DFT results

1. WMoS2Se2 in Pm: PBE+D3(BJ) computed bandgap energy 0.77 eV; vs expt.: WMoS2Se2 (alloy, P63/mmc): optical gap 1.74 eV (nanostructure, UV-Vis absorbance)
2. Ni2GeSi in P21/m: GGA-PBEsol (remark: doubtful: it includes the strain energy of another functional's geometry) heat of formation -0.47 eV/atom
3. PtNiSi₂ (110) surface in P4mm, 4.6 Å thick film: GGA-PBEsol work function φ 5.00 eV
4. ordered NbW₀.₅Mo₀.₅ in P2/m, substitutional Sc impurity at the Nb site (ScNb), 12.5% Sc doping: GGA-PBE near-Fermi-level density of states (DOS, window half-width ≈ 0.4 eV) 0.839 states/eV per atom
5. TiGa3 in Pm-3m, neutral Ga-on-Ti antisite, 32-atom cell: GGA-PBEsol near-Fermi-level density of states (DOS, window half-width ≈ 0.4 eV) 0.487 states/eV per atom
6. NbWC2 in P4/mmm, (110) surface, 6.6 Å film: GGA-PBEsol near-Fermi-level density of states (DOS, window half-width ≈ 0.2 eV) 0.575 states/eV per atom
7. NbTi3O8 in Pmm2, Bi substituting for Ti (site 1 of 3), 1 in 6: GGA-PBEsol energy of substitution 4.91 eV
8. TiTaSi₄ in P2₁/m, neutral Si monovacancy (VSi) (site 4 of 4), 24 atoms/cell: GGA-PBE near-Fermi-level density of states (DOS, window half-width ≈ 0.4 eV) 0.332 states/eV per atom
9. ordered Ge₁.₅Si₁.₅N₄ in P31c, substitutional Sb impurity at the Si site (SbSi), 1/6 substitution: PBE+D3(BJ) (remark: doubtful: it includes the strain energy of another functional's geometry) energy of substitution 6.69 eV
10. ordered Ta₀.₂₅Nb₀.₇₅ in Fm3̄m, substitutional vanadium impurity at the Ta site, 1/8 substitution: GGA-PBE a 6.604 Å, average bond length at the dopant site (8 nearest neighbors) 2.812 Å, lattice volume change on a per-atom basis -0.755 %
11. ZnCoBr₄, two-dimensional crystal: WC magnetic moment 0.50 Bohr magnetons per atom
12. CaZrCo₄Si₄ in C2/m: GGA-PBEsol a 10.32 Å, lattice parameter b 3.783 Å, unit cell dimension c 7.547 Å
13. LuBi, (001) film, about 12 Å thick: GGA-PBE a 4.397 Å, nearest-neighbor distance averaged over all atoms 3.074 Å, thickness between the outermost atoms 9.759 Å
14. SnS2 in Fd-3m: HSE06@PBE computed minimum vertical band gap 2.152 eV; vs expt.: SnS2 (CdI2 type (C6), P-3m1): smallest direct gap 2.88 eV (direct transition, optical absorption)
15. α-PbO2-type germanium dioxide (010) surface in Pbcn, 5.4 Å thick film: GGA-PBEsol electron affinity 6.24 eV
16. MnP-type chromium phosphide (010) surface, 6.0 Å thick film: r²SCAN (remark: doubtful) work function φ 4.56 eV
17. iron (111) surface in Fm3̄m, 13.8 Å thick film: GGA-PBEsol (remark: doubtful) nearest-neighbor distance averaged over all atoms 2.365 Å, film thickness measured between the outermost atomic centers 11.67 Å, shortest nearest-neighbor distance 2.336 Å
18. carbon, substitutional P (PC) in a sheet, 5.56% P doping: PBE+D3 (remark: doubtful) electron affinity 4.44 eV
19. chalcopyrite copper aluminum disulfide: GGA-PBEsol V/N 18.2 Å³/atom; vs expt.: volume 18.38 Å³/atom (diffraction)
20. In₃Ga₂AlAs₆ in P3m1, neutral native Ga interstitial (Gaᵢ), 36 atoms per supercell, pure elements as reference: GGA-PBEsol (remark: doubtful) formation energy E_f 2.02 eV
21. HfGeZrTiO8 in Pm: MACE-MPA-0 (machine-learned potential) highest zone-center phonon frequency of the computed cell 749.0 cm⁻¹
22. ordered Hf₀.₅Zr₀.₅O₂ (010) surface in P2₁/m, 5.4 Å thick film: GGA-PBEsol nearest-neighbor distance averaged over all atoms 2.049 Å, film thickness measured between the outermost atomic centers 4.601 Å, shortest nearest-neighbor distance 1.959 Å
23. Cu₂Al₃ in P3̄m1, neutral Cu monovacancy (VCu), 30 atoms/cell: GGA-PBE near-Fermi-level density of states (DOS, window half-width ≈ 0.4 eV) 0.299 states/eV per atom
24. Cd₃SeTe₂ (010) surface in Imm2, 6.7 Å thick film: HSE06@PBE ionisation energy 5.89 eV
25. MoSeTe in R3m, substitutional P impurity at the Te site (PTe), 1/16 substitution: r2SCAN+D3(BJ) computed largest eigenvalue gap in the neighborhood of the Fermi level 0.727 eV, computed highest occupied to lowest unoccupied eigenvalue gap 0.000 eV
26. Al₂GeSiO₇ in Cm: GGA-PBEsol shortest nearest-neighbor distance 1.594 Å
27. ordered Ta₀.₇₅Nb₀.₂₅S₁.₇₅Se₀.₂₅ in P3m1, neutral S monovacancy (VS) (site 5 of 7), 36 atoms per supercell, pure elements as reference: PET-OMat-S (machine-learned potential) (remark: doubtful: it includes the strain energy of another functional's geometry) formation energy E_f 2.99 eV
28. magnesium germanium phosphide in I4̄2d, neutral Mg monovacancy (VMg), 32 atoms per supercell, pure elements as reference: r2SCAN+D3(BJ) (remark: doubtful: it includes the strain energy of another functional's geometry) formation energy E_f 4.38 eV
29. Ca₈BiSb₃O₂ in Amm2: LDA heat of formation -1.77 eV/atom
30. L12 Cu₃Au (111) surface, 6.4 Å thick film: GGA-PBEsol surface energy σ 1.42 J m-2
31. Hf₂ZrS₆ in C2/m, two-dimensional crystal, 2-layer stack: HSE06@PBE computed minimum vertical band gap 2.208 eV
32. TaMoN2 in P-3m1: PET-OMat-S (machine-learned potential) (remark: without LO-TO splitting) maximum zone-center phonon frequency (no LO-TO splitting) 550 cm⁻¹